HSE06 predicts that nickel incorporated on the palladium sublattice (Ni_{Pd}) in half-Heusler PdZrGe (1 in every 16 substituted) has a calculated widest gap near the Fermi level of 0.817 eV and a calculated gap between filled and empty levels of 0.817 eV.
HSE06 gives cubic MnCsCl3 in No. 221 a calculated widest gap near the Fermi level of 5.316 eV, a calculated gap between filled and empty levels of 5.316 eV and a largest spin moment on one atom of 4.600 μB.
PBEsol gives monoclinic ordered Sc0.5Al0.5N in No. 8 a calculated widest gap near the Fermi level of 0.430 eV and a calculated gap between filled and empty levels of 0.430 eV.
In the lab, undoped BaPdI4O12 (P1) shows a band gap of 1.97 eV (UV-vis diffuse reflectance). vdW-DF-cx gives a neutral O vacancy (site 9 of 12) in BaPdI4O12 in P1 (36-atom cell) a calculated widest gap near the Fermi level of 1.358 eV and a calculated gap between filled and empty levels of 1.358 eV.
DD-RSH-CAM gives a neutral tellurium monovacancy (V_{Te}) in orthorhombic Mo2SSe2Te in No. 31 (24-atom host supercell) a calculated widest gap near the Fermi level of 0.646 eV and a calculated gap between filled and empty levels of 0.646 eV.
HSE06+D3(BJ) predicts that a free-standing 2D crystal of Pt4S2Se3Te3 has a calculated widest gap near the Fermi level of 0.547 eV and a calculated gap between filled and empty levels of 0.547 eV.
Experimentally, undoped AlAgSe2 (I-42d) has a band gap of 2.7 eV (powder, diffuse reflectance). HSE06 predicts that scandium incorporated on the aluminum sublattice (Sc_{Al}) in chalcopyrite AlAgSe2 in No. 122 (1 in every 10 substituted) has a calculated widest gap near the Fermi level of 2.396 eV and a calculated gap between filled and empty levels of 2.396 eV.
HSE06 predicts that selenium incorporated on the nitrogen sublattice (Se_{N}) (next to 1 N) in monoclinic WBaN3 in No. 12 (1 in every 18 substituted) has a calculated widest gap near the Fermi level of 1.204 eV and a calculated gap between filled and empty levels of 0.000 eV.
In experiments on HgSe (F-43m), the band gap is 0.0 eV (zero-gap material). PBE0-1/3 predicts that zinc-blende HgSe in F-43m has a calculated widest gap near the Fermi level of 0.858 eV and a calculated gap between filled and empty levels of 0.858 eV.
PBEsol+SOC predicts that Se substituting for Br in AcOBr in P4/nmm (25% Se) (remark: doubtful: the moment doesn't fit the electron count, so bands are partly filled on this k-mesh) has a calculated widest gap near the Fermi level of 3.174 eV and a calculated gap between filled and empty levels of 0.000 eV.
In experiments on ZrO2 (phase not stated), the band gap is 5.8 eV. DSH gives ZrO2 in Pca21 a calculated widest gap near the Fermi level of 6.467 eV and a calculated gap between filled and empty levels of 6.467 eV.
B3LYP predicts that a neutral oxygen self-interstitial (O_{i}) in tetragonal ordered Ge0.5Si0.5O2 in No. 113 (24-atom host supercell) has a calculated widest gap near the Fermi level of 5.507 eV and a calculated gap between filled and empty levels of 5.507 eV.
PBEsol predicts that calcium incorporated on the potassium sublattice (Ca_{K}) in monoclinic LaKSiS4 in No. 4 (1 in every 4 substituted) has a calculated widest gap near the Fermi level of 2.233 eV and a calculated gap between filled and empty levels of 0.000 eV.
HSE06 gives a neutral B vacancy in GaAlBN3 in Cc (36-atom cell) (remark: doubtful: the cell, or its vacuum, may be too small for this result) a calculated widest gap near the Fermi level of 1.831 eV, a calculated gap between filled and empty levels of 1.289 eV, a net spin moment of the cell of 1 μB and a largest spin moment on one atom of 0.572 μB.
Experimentally, undoped GaSe (R3m) has a band gap of 2.01 eV (295 K, photoluminescence peak). DD-r2SCANH predicts that sodium incorporated on the gallium sublattice (Na_{Ga}) (site 1 of 2) in gamma-GaSe in No. 160 (1 in every 14 substituted) has a calculated widest gap near the Fermi level of 1.351 eV and a calculated gap between filled and empty levels of 1.351 eV.
When RuSi (P213) is measured, the band gap is 0.31 eV (activated resistivity). HSE06 predicts that FeSi-type RuSi has a calculated widest gap near the Fermi level of 0.765 eV and a calculated gap between filled and empty levels of 0.765 eV.
HSE06 predicts that mercury incorporated on the cadmium sublattice (Hg_{Cd}) (next to 4 S) in trigonal Zn3CdS3Se in No. 156 (1 in every 8 substituted) has a calculated widest gap near the Fermi level of 1.711 eV and a calculated gap between filled and empty levels of 1.711 eV.
HSE06 gives tetragonal ordered Cs1.5Rb0.5Te in No. 115 a calculated widest gap near the Fermi level of 2.506 eV and a calculated gap between filled and empty levels of 2.506 eV.
HSE06 gives Ge substituting for P in SrHfP2O8 in C2/m (1 in 6) a calculated widest gap near the Fermi level of 4.319 eV, a calculated gap between filled and empty levels of 2.435 eV, a net spin moment of the cell of 1 μB and a largest spin moment on one atom of 0.798 μB.
HSE06 predicts that orthorhombic Si7GeSn6 in No. 44 has a calculated widest gap near the Fermi level of 0.368 eV and a calculated gap between filled and empty levels of 0.368 eV.
HSE06 gives a neutral indium monovacancy (V_{In}) (site 1 of 3) in monoclinic ordered In0.75Ga0.25S in No. 6 (32-atom host supercell) (remark: doubtful) a calculated widest gap near the Fermi level of 0.968 eV.
PBEsol gives As substituting for P in RbAu2PSe4 in I222 (1 in 4) a calculated widest gap near the Fermi level of 0.402 eV and a calculated gap between filled and empty levels of 0.402 eV.
As measured, undoped CaF2 (fluorite, Fm-3m) has a band gap of 12.0 eV. ωB97X predicts that Mg substituting for Ca in CaF2 in Pnma (1 in 8) has a calculated widest gap near the Fermi level of 14.49 eV and a calculated gap between filled and empty levels of 14.49 eV.
Experimentally, ZnAs2 (P21/c) has a band gap of 0.92 eV. HISS gives monoclinic ZnAs2 a calculated widest gap near the Fermi level of 1.201 eV and a calculated gap between filled and empty levels of 1.201 eV.